{"formula": "double perovskite La2MgO6Zr", "xc": "DFT-PBEsol", "theoretical smallest direct gap [eV]": 4.245}
{"formula": "InMnO3", "sg": "Pnma", "xc": "DFT-PBEsol", "density of states within about 0.4 eV of the Fermi level [states/eV per atom]": 0.213, "spin polarisation near the Fermi level [%]": 54.59, "largest spin moment on one atom [μB]": 3.232, "observed": "InMnO3 (P63cm): ordered moment = 3.25 μB (for Mn, at 1.5 K, by neutron diffraction, on a powder)"}
{"formula": "Pb4SSe3", "sg": "Pmm2", "xc": "HSE06@PBE", "theoretical smallest direct gap [eV]": 0.622}
{"formula": "GeHf2O6", "sg": "C2", "xc": "DFT-PBE", "remark": "doubtful", "energy of formation [eV/atom]": -2.68}
{"formula": "Na2CuFeF6", "sg": "P21/c", "xc": "PBE+U", "largest spin moment on one atom [μB]": 3.730}
{"formula": "C3Si2", "sg": "R3m", "case": "(11-20) biaxial strain, ε = -1%", "xc": "GFN1-xTB (tight binding)", "energy relative to the unstrained cell [meV/atom]": 3.133, "mean in-plane stress, positive in tension [GPa]": -4.983}
{"formula": "o-hafnium oxide", "sg": "Pca21", "case": "-0.8% uniaxial deformation along [010]", "xc": "DFT-PBEsol", "volume [Å³/atom]": 10.8, "observed": "unstrained HfO2 (P21/c): volume = 11.53 Å³/atom (diffraction)"}
{"formula": "RbPbI2Br", "sg": "P4/mmm", "case": "at 2 GPa", "xc": "DFT-PBE", "mean electron mass [m_e]": 0.15}
{"formula": "CdMn2Ni4Si", "sg": "R-3m", "xc": "SevenNet-l3i5 (machine-learned potential)", "bulk modulus [GPa]": 112}
{"formula": "AgCu2Ni", "sg": "F-43m", "xc": "DFT-PBEsol", "energy of formation [eV/atom]": 0.18}
{"formula": "fluorite-type tin dioxide", "xc": "MACE-MPA-0 (machine-learned potential)", "energy relative to the P63/mmc structure [meV/atom]": -251.1}
{"formula": "cubic perovskite O3SrV", "case": "(111) biaxial strain, ε = -0.5%", "xc": "DFT-PBEsol", "lattice constant a [Å]": 3.803, "density [g/cm³]": 5.634, "mean distance to the nearest neighbour [Å]": 2.057, "shortest distance from O to its first shell of neighbours [Å]": 1.901, "longest distance from O to its first shell of neighbours [Å]": 1.901, "strain normal to the (111) plane [%]": 0.333, "observed": "unstrained O3SrV (cubic perovskite, Pm-3m): a = 3.842 Å (powder X-ray diffraction)"}
{"formula": "Mo2SSe3", "case": "sheet", "xc": "PBE+rVV10L", "remark": "doubtful", "ionization energy [eV]": 5.31}
{"formula": "NiPtRu2", "sg": "P4mm", "xc": "DFT-PBE", "density of states within about 0.2 eV of the Fermi level [states/eV per atom]": 1.254, "mean Fermi velocity [10⁵ m/s]": 3.673}
{"formula": "Co10NiPd5", "sg": "Pm", "xc": "SevenNet-0 (machine-learned potential)", "bulk modulus [GPa]": 168}
{"formula": "InN6Sc5", "sg": "P2/m", "case": "+2% [010] uniaxial strain, lateral dimensions fixed", "xc": "DFT-PBE", "hole mass (harmonic mean over directions) [m_e]": 0.435, "energy relative to the unstrained cell [meV/atom]": 5.552, "uniaxial stress, positive in tension [GPa]": 7.436}
{"formula": "nickel phosphorus trisulfide", "sg": "C2/m", "case": "strained +2.25% in shear between [100] and [010]", "xc": "PBE+D3(BJ)", "theoretical band gap [eV]": 0.44, "observed": "unstrained NiPS3 (C2/m): band gap = 1.6 eV"}
{"formula": "In3AlAs4", "sg": "P1", "case": "Cm order with 42% unlike pairs", "xc": "PET-OMat-S (machine-learned potential)", "volume [Å³/atom]": 28.0}
{"formula": "InLiOTe", "sg": "Pmm2", "case": "(001) biaxial strain, ε = -0.8%", "xc": "DFT (LDA)", "density of states within about 0.2 eV of the Fermi level [states/eV per atom]": 0.234, "mean Fermi velocity [10⁵ m/s]": 4.850}
{"formula": "α-cristobalite silica", "sg": "P41212", "case": "8 GPa", "xc": "DFT-PBEsol", "lowest optical phonon at the zone centre (negative if imaginary) [cm⁻¹]": 88.94, "mean electronic relative permittivity": 2.705, "observed": "SiO2 (P41212) at ambient pressure: electronic permittivity = 2.2 (along c)"}
{"formula": "rutile titanium dioxide", "sg": "P42/mnm", "xc": "DFT-r2SCAN", "static permittivity": 466.0, "observed": "static permittivity = 114 (rutile, powder state)"}
{"formula": "RuSi2", "sg": "Fm-3m", "xc": "SCAN", "density of states within about 0.2 eV of the Fermi level [states/eV per atom]": 0.703, "mean Fermi velocity [10⁵ m/s]": 5.972}
{"formula": "wurtzite GeSi", "sg": "P63mc", "xc": "DFT-PBE", "longitudinal speed of sound in a polycrystal [km/s]": 6.254, "transverse speed of sound in a polycrystal [km/s]": 3.812, "elastic Debye temperature [K]": 446.9}
{"formula": "CoMnNiW", "sg": "Fmmm", "case": "(001) biaxial strain, ε = +1.5%", "xc": "DFT (LDA)", "theoretical band gap [eV]": 0.00}
{"formula": "Cd3S2Se", "sg": "I4/mmm", "xc": "DFT (LDA)", "energy of formation [eV/atom]": -0.60}
{"formula": "BaNi2GeSn", "sg": "I4mm", "xc": "DFT-r2SCAN", "density of states within about 0.2 eV of the Fermi level [states/eV per atom]": 0.616}
{"formula": "Ge3Sn2", "sg": "R-3m", "case": "(0001) biaxial strain, ε = -1.6%", "xc": "DFT-PBE", "strain normal to the (0001) plane [%]": 0.742}
{"formula": "AuBiO2", "sg": "P4mm", "xc": "DFT (LDA)", "mean Fermi velocity [10⁵ m/s]": 2.383}
{"formula": "KMgBi", "sg": "P4/nmm", "xc": "SevenNet-0 (machine-learned potential)", "remark": "without LO-TO splitting", "top optical phonon [cm-1]": 200}
{"formula": "Zn3PSb", "sg": "Pmm2", "xc": "DFT (LDA)", "density of states within about 0.2 eV of the Fermi level [states/eV per atom]": 0.166}
{"formula": "HfTaO4", "sg": "P-4m2", "xc": "SevenNet-0 (machine-learned potential)", "volume [Å³/atom]": 11.1}
{"formula": "HfZr3C4", "sg": "Pm-3m", "xc": "AM05", "volume [Å³/atom]": 12.6}